First-principles data

Crystal  Symmetry  Theory  Remark  Highest optical phonon frequency at Γ [1/cm]  experiment
Mn3In2Cl8  C2/m  r²SCAN+U+rVV10  without LO-TO splitting  248  -
CuTa2F12  P-1  r²SCAN+rVV10  without LO-TO splitting  738  -
TiW  P21/m, monoclinic  r2SCAN meta-GGA  without LO-TO splitting  266  -
Hg2MgSe3  Imm2, orthorhombic  r²SCAN+rVV10  without LO-TO splitting  288  -
Li2O2  P42/mnm  r2SCAN meta-GGA  without LO-TO splitting  876  Li2O2 (P63/mmc): highest zone-centre phonon = 790 cm⁻¹ (powder, Raman)
In2MgTi  P4/mmm, tetragonal  r2SCAN meta-GGA  without LO-TO splitting  252  -
zircon-type LuPO4  I41/amd  r2SCAN meta-GGA  without LO-TO splitting  1067  highest zone-centre phonon = 1067 cm⁻¹ (295 K, micro-Raman)
Cl5Cs3Ni  C2/m, monoclinic  r²SCAN+U+rVV10  has imaginary modes; without LO-TO splitting  313  -
calcite-type AlBO3  R-3c  r2SCAN meta-GGA  without LO-TO splitting  1265  -
Mg2Mn3O8  C2/m, monoclinic  r²SCAN+U  without LO-TO splitting  706  -
AlCuTe2  I-42d, tetragonal  r²SCAN+rVV10  without LO-TO splitting  323  -
delta-B2H8Mg  -  r2SCAN meta-GGA  has imaginary modes; without LO-TO splitting  2551  -
AgF6Rh  P21/c, monoclinic  r2SCAN meta-GGA  without LO-TO splitting  634  -
FeH5NO10P3  C2/c, monoclinic  r²SCAN+U  has imaginary modes; without LO-TO splitting  3514  -
BaPdP2O7  Pnma  r2SCAN meta-GGA  has imaginary modes; without LO-TO splitting  1238  -
K2O11Ta4  R-3c, rhombohedral  r2SCAN meta-GGA  without LO-TO splitting  900  -
L12 MnPt3  Pm-3m  r2SCAN meta-GGA  without LO-TO splitting  207  -
Er2OS2  P21/c, monoclinic  r2SCAN meta-GGA  without LO-TO splitting  539  -
Hg2MgTe3  Cmc21, orthorhombic  r²SCAN+rVV10  without LO-TO splitting  255  -
Ag3AuF12  P-1, triclinic  PBEsol+U  without LO-TO splitting  632  -
LiHSO4  P21/c  r²SCAN+rVV10  without LO-TO splitting  3056  -
ordered BaZr0.75Ti0.25O3  I4mm, tetragonal  r2SCAN meta-GGA  has imaginary modes; without LO-TO splitting  792  -
Ca2O9V2  C2/c, monoclinic  r2SCAN meta-GGA  without LO-TO splitting  1603  -
Ca2LaNbO6  Pc, monoclinic  r2SCAN meta-GGA  without LO-TO splitting  733  -